First-principles data

formula & space group & case & theory & remark & result & experimental value \\
\hline
GeSi₂C₂Sn & P3m1, trigonal & Sb_Ge defect, 1/9 substitution & rVV10 & - & average DOS within approximately ±0.4 eV of the Fermi level 0.144 states/eV per atom & - \\
NiAs-type magnesium telluride(10-10) & - & 11.0 Å thick film & HSEsol & - & conduction band minimum below the vacuum level 4.13 eV & - \\
Sn₂SiC & Pmn2₁, orthorhombic & - & PET-OMat-S (machine-learned potential) & - & volume per atom 19.4 Å3/atom & - \\
AlBAs₂(110) & C2/m, monoclinic & 3.5 Å thick film & LDA & doubtful: it includes the strain energy of another functional's geometry & γ_surf 0.88 J/m^2 & - \\
α-molybdenum diboride(11-20) & P6/mmm, hexagonal & 6.0 Å thick film & r2SCAN+SOC & - & calculated band gap 0.00 eV & bulk MoB2 (hexagonal, P6/mmm): band gap 0 eV (metallic, no gap) \\
Ba2TiNbO6 & P4/mmm & neutral Ti interstitial, 30-atom cell & vdW-DF2 & - & average DOS within approximately ±0.4 eV of the Fermi level 0.330 states/eV per atom & - \\
Fe₂SiP(010) & Pmc2₁, orthorhombic & 11.8 Å thick film & PBE & doubtful & WF 3.90 eV & - \\
GeSiCSn(11-20) & R3m, rhombohedral & 5.7 Å thick film & PBEsol & doubtful: it includes the strain energy of another functional's geometry & γ_surf 1.22 J/m^2 & - \\
strontium titanium oxide (SrTiO₃) & R3m, rhombohedral & - & PBE & - & calculated band gap 2.12 eV & SrTiO3 (perovskite): band gap 3.2 eV (approximate value) \\
Al2GeSiO7 & Cm & (010) surface, 7.9 Å film & HSE06@PBE & - & VBM depth below vacuum 8.77 eV & - \\
ZrW2TiSi4 & Pmm2 & Sb substituting for Si (next to 6 Si, 1 Ti, 3 W and 2 Zr), 1 in 16 & PBE & - & average DOS within approximately ±0.4 eV of the Fermi level 0.550 states/eV per atom & - \\
scandium aluminum indium nitride Sc₃AlIn₂N₆ & P31m, trigonal & neutral Al_In defect, relative to the pure elements, supercell of 36 atoms & PET-OMat-S (machine-learned potential) & - & energy of formation -2.39 eV & - \\
orthorhombic copper diselenide(001) & - & 9.5 Å thick film & PBEsol & doubtful: it includes the strain energy of another functional's geometry & γ_surf 0.48 J/m^2 & - \\
intermetallic W₂Mo(001) & I4/mmm, tetragonal & 9.4 Å thick film & PBEsol & - & mean NN distance 2.648 angstrom; geometric slab thickness excluding atomic radii 7.529 angstrom; separation of the closest pair of atoms 2.616 angstrom & - \\
SnSi₅Ge₆ & P-4m2, tetragonal & Al_Si defect (site 3 of 3), dopant: Al, 10% & PBE & - & length of lattice vector a 4.020 angstrom; lattice constant c 17.30 angstrom; average bond length at the dopant site (4 nearest neighbors) 2.479 angstrom; volumetric strain based on volume per atom 0.918 % & - \\
intermetallic Ag₂Ni₃Sn₂(010) & Cm, monoclinic & 8.0 Å thick film & PBEsol & - & average DOS within approximately ±0.2 eV of the Fermi level 0.644 states/eV per atom & - \\
C & - & N substituting for C in a sheet, 1 in 32 & r2SCAN+rVV10 & doubtful: the moment doesn't fit the electron count, so bands are partly filled on this k-mesh & total magnetization of the cell 0.556 μB; largest local spin magnetic moment μ_spin 0.071 μB & - \\
Hf3ZrS4Se4 & P3m1 & Cl substituting for S (next to 3 Hf), 1 in 12 & LDA & - & calculated widest band gap in the vicinity of the Fermi level 0.433 eV; calculated HOMO-LUMO gap 0.000 eV & - \\
ZnGa2S4 & I-42m & - & HSE06@PBE & - & calculated min. direct gap 3.066 eV & - \\
In7P2As5 & R3m & - & LDA & doubtful: it includes the strain energy of another functional's geometry & formation energy per atom -0.20 eV atom⁻¹ & - \\
HfZrTi2Si8 & Cm & - & PET-MAD-S 1.6 (machine-learned potential) & - & compression modulus 128 GPa & - \\
PbSnSSe(11-20) & R3m, rhombohedral & 8.4 Å thick film & PBE & doubtful: it includes the strain energy of another functional's geometry & γ_surf 0.17 J/m^2 & - \\
titanium mononitride (TiN) & - & S_N defect, 1/16 substitution & PBEsol & - & average DOS within approximately ±0.4 eV of the Fermi level 0.404 states/eV per atom & - \\
NiSi & Pmmn & (001) surface, 14.0 Å film & r2SCAN & - & average DOS within approximately ±0.2 eV of the Fermi level 0.376 states/eV per atom & - \\
TaMoSSe₃ & P3m1, trigonal & P_Se defect (site 2 of 3), dopant: P, 8.33% & r2SCAN+D3(BJ) & - & average DOS within approximately ±0.4 eV of the Fermi level 0.341 states/eV per atom & - \\
indium aluminum phosphide InAlP₂ & Cm, monoclinic & (010) surface, 8.0 Å thick film & PBE+D3(BJ) & doubtful: it includes the strain energy of another functional's geometry & γ_surf 0.88 J/m^2 & - \\
Si₃GeC₄ & Pm-3m, cubic & - & PBE & - & calculated density 4.766 g/cm3; mean NN distance 2.074 angstrom; length of lattice vector a 4.148 angstrom; mean separation ⟨d⟩ between germanium and its 6 closest neighbors 2.074 angstrom; mean separation ⟨d⟩ between silicon and its 6 closest neighbors 2.074 angstrom & - \\
Cu3Au-type VPt₃ & - & neutral Hᵢ defect, 32-atom supercell, Pt-rich conditions & SevenNet-0 (machine-learned potential) & - & energy of formation 0.71 eV & - \\
Ga₄SeS₃ & Cm, monoclinic & freestanding sheet, 3-layer-thick film & PBE0@PBE & doubtful & conduction band minimum below the vacuum level 3.42 eV & - \\
AlBN2 & Pmc21 & (010) surface, 20.1 Å film & vdW-DF & - & VBM depth below vacuum 5.24 eV & - \\
indium niobium silicide InNbSi₂ & R3m, rhombohedral & - & LDA & doubtful: it includes the strain energy of another functional's geometry & formation energy per atom 0.08 eV atom⁻¹ & - \\
bcc Fe & Im-3m & - & PBEsol & - & average DOS within approximately ±0.2 eV of the Fermi level 0.940 states/eV per atom; mean Fermi velocity ⟨vF⟩ 4.143 10⁵ m/s; spin polarization near EF 46.45 %; largest local spin magnetic moment μ_spin 2.122 μB & ordered moment 2.2 μB (for Fe, neutron scattering) \\